Calculated properties

1. Ta$_3$Ti$_2$C$_5$ (I4/mmm, tetragonal): GGA-PBEsol cell volume per atom 10.6 Å^3/atom
2. NaFeMnO$_4$ (Imma, orthorhombic): GGA-PBE (remark: not the ground state) cell volume per atom 11.4 Å^3/atom
3. PdPtGeSi (Pm), +2% biaxial strain in the (001) plane: GGA-PBEsol cell volume per atom 15.7 Å^3/atom
4. ZrSi$_5$C$_6$ (P3m1, trigonal): GFN1-xTB (tight binding) cell volume per atom 12.2 Å^3/atom
5. Ag$_2$H$_2$PCl (Amm2, orthorhombic), P = 12 GPa: PBE+D3(BJ) cell volume per atom 12.2 Å^3/atom
6. 1T-PdTe$_2$: DFT-LDA cell volume per atom 23.5 Å^3/atom; vs experiment: volume 23.90 Å³/atom (113 K, diffraction)
7. WMoSi$_2$C$_4$ (P3m1, trigonal), P3m1 atomic arrangement with 40% mixed pairs: SevenNet-l3i5 (machine-learned potential) cell volume per atom 11.6 Å^3/atom
8. CaOsO$_3$ (I4/mcm, tetragonal): GGA-PBE cell volume per atom 12.0 Å^3/atom